When MgFe2O4 in Fd-3m is calculated with GGA-PBE (remark: not the ground state), the net spin moment is 1.40 μ_B/atom. Experiment gives it a saturation moment per atom of 0.157 μB (spinel, 0 K). When Fe in Im-3m (-1.6% biaxial strain in the (001) plane) is calculated with GGA-PBEsol, the net spin moment is 2.02 μ_B/atom. In experiments on unstrained Fe (Im-3m), the saturation moment per atom is 2.22 μB (bulk). We ran WC on a two-dimensional (2D) nanosheet of MgCuClBr3 and found that its net spin moment is 0.00 μ_B/atom. When rhombohedral AgCrSe2 (silver chromium diselenide) in R3m, no. 160 (ferromagnetic (0001) planes stacked antiferromagnetically) is calculated with LDA, the net spin moment is 0.00 μ_B/atom. Measurements on AgCrSe2 (hexagonal delafossite-type, polar R3m) find a saturation moment per atom of 0.7 μB (single crystal, in a saturating field, pulsed-field magnetization). When tetragonal Fe3Ni5Zn2 in P4/mmm, no. 123 (+1.5% equibiaxial strain in (001)) is calculated with GGA-PBE, the net spin moment is 1.02 μ_B/atom. We ran PBE+U on orthorhombic In2CrO3 in Pnma, no. 62 and found that its net spin moment is 0.50 μ_B/atom. When cubic MnPtAgPb in F-43m, no. 216 is calculated with GGA-PBE, the net spin moment is 1.06 μ_B/atom. We ran GGA-PBE on rhombohedral La2VFe16 in R3m, no. 160 and found that its net spin moment is 1.79 μ_B/atom. When trigonal K9TiFe2F18 in P-3m1, no. 164 is calculated with r²SCAN, the net spin moment is 0.30 μ_B/atom. We ran r²SCAN on rhombohedral BaNi2P2O8 in R-3, no. 148 and found that its net spin moment is 0.00 μ_B/atom. We ran GGA-PBEsol on orthorhombic CdMnGeO4 in Imma, no. 74 (-1.2% equibiaxial strain in (001)) and found that its net spin moment is 0.00 μ_B/atom. When triclinic Ca2TiVO6 in P-1, no. 2 is calculated with r²SCAN, the net spin moment is 0.00 μ_B/atom. When rhombohedral MgNiFe4O8 in R3m, no. 160 (pressure: 6 GPa) is calculated with GGA-PBE, the net spin moment is 0.82 μ_B/atom. Experimentally, MgNiFe4O8 (alloy, Fd-3m) has a saturation moment per atom of 0.2132 μB (nanostructure, 5 K, SQUID saturation magnetization). When Hf9W4Fe in P63/mmc is calculated with GGA-PBE, the net spin moment is 0.00 μ_B/atom. When rhombohedral ZrTi2Cr2N5 in R3m, no. 160 is calculated with GGA-PBE, the net spin moment is 0.43 μ_B/atom. We ran GGA-PBE on L10 MnNi in P4/mmm (at 12 GPa) and found that its net spin moment is 0.00 μ_B/atom. When hexagonal ordered MnSb0.5As0.5 in P-6m2, no. 187 is calculated with GGA-PBE, the net spin moment is 1.50 μ_B/atom. We ran GGA-PBE on tetragonal SrFeCO2 in P4/mmm, no. 123 and found that its net spin moment is 0.34 μ_B/atom. We ran GGA-PBE on hexagonal Fe2PBi in P-6m2, no. 187 (pressure: 5 GPa) (remark: doubtful) and found that its net spin moment is 0.47 μ_B/atom. When rutile-type nickel difluoride (-0.8% equibiaxial strain in (001)) is calculated with HSE, the net spin moment is 0.00 μ_B/atom. We ran GGA-PBEsol on rhombohedral Mn2Pt2GaBi in R3m, no. 160 (magnetic ordering: ferromagnetic) and found that its net spin moment is 1.29 μ_B/atom. When tetragonal Ba2FeNbO6 (barium ferroniobate) in P4/mmm, no. 123 (P4/mmm atomic arrangement with 33% mixed pairs) is calculated with LDA+U (remark: not the ground state), the net spin moment is 0.49 μ_B/atom. When orthorhombic Na2CaVF7 in Imma, no. 74 is calculated with r²SCAN, the net spin moment is 0.18 μ_B/atom. We ran LDA on orthorhombic BaFe2P2I2 in Immm, no. 71 (magnetic ordering: ferromagnetic) and found that its net spin moment is 0.33 μ_B/atom. When FeNbTe2Se2 in P-6m2 is calculated with optB86b-vdW, the net spin moment is 0.25 μ_B/atom. We ran PBE+D3(BJ) on CrVS4 in P2/m (+1% biaxial strain in the (001) plane) and found that its net spin moment is 0.29 μ_B/atom. We ran r²SCAN on rhombohedral W3Fe in R-3m, no. 166 and found that its net spin moment is 0.66 μ_B/atom. When rhombohedral MgMnAs2 in R3m, no. 160 (with the lattice vectors of MgIrAs2) is calculated with LDA, the net spin moment is 0.65 μ_B/atom. We ran HSE on a sheet of CdMnCl4 (+1% uniaxial strain in its plane, at right angles to a shortest lattice vector) and found that its net spin moment is 0.83 μ_B/atom. We ran LDA on tetragonal AlInMnNi in P4/mmm, no. 123 and found that its net spin moment is 0.54 μ_B/atom. We ran r²SCAN on rhombohedral TlNiO3 (thallium nickelate) in R3c, no. 161 and found that its net spin moment is 0.20 μ_B/atom. We ran rSCAN on TiFe3N in Pm-3m (remark: doubtful) and found that its net spin moment is 1.02 μ_B/atom.